First-principles data

We ran LDA on FeNi (space group R-3m) and found that its magnetic moment is 1.41 Bohr magnetons per atom. Measurements on Fe0.5Ni0.5 (alloy, Fm-3m) find a saturation moment per atom of 1.65 μB (magnetisation).

When Tc2FeAs (space group I-4) is calculated with PBE, the magnetic moment is 0.52 Bohr magnetons per atom.

We ran HSEsol on Li3CrS4 (space group P-43m) and found that its magnetic moment is 0.12 Bohr magnetons per atom.

When ZrCrN2 (space group P-6m2) is calculated with r2SCAN+rVV10, the magnetic moment is 0.56 Bohr magnetons per atom.

When VO2 (space group I4/mmm) (+0.5% biaxial strain in the (100) plane) is calculated with r²SCAN, the magnetic moment is 0.33 Bohr magnetons per atom.

We ran PBEsol on TaMnB2 (space group Amm2) (-0.75% biaxial strain in the (010) plane) and found that its magnetic moment is 0.41 Bohr magnetons per atom.

When Sr2HfMnO6 (space group P4/mmm) (-2% uniaxial strain along [001]) is calculated with PBEsol (remark: not the ground state), the magnetic moment is 0.30 Bohr magnetons per atom.

When Fe7Co (space group Im-3m) is calculated with PBEsol, the magnetic moment is 2.23 Bohr magnetons per atom.

We ran r²SCAN on Co3NiSiGe (space group Pm) and found that its magnetic moment is 0.41 Bohr magnetons per atom.

When a sheet of Sn2VSe6 is calculated with PBE, the magnetic moment is 0.11 Bohr magnetons per atom.

When NiW2 (space group Fm-3m) (on the lattice of NiCu2) is calculated with r²SCAN, the magnetic moment is 0.00 Bohr magnetons per atom.

When Na4FeO3 (space group Cc) (+2% uniaxial strain along [001]) is calculated with HSE06, the magnetic moment is 0.50 Bohr magnetons per atom.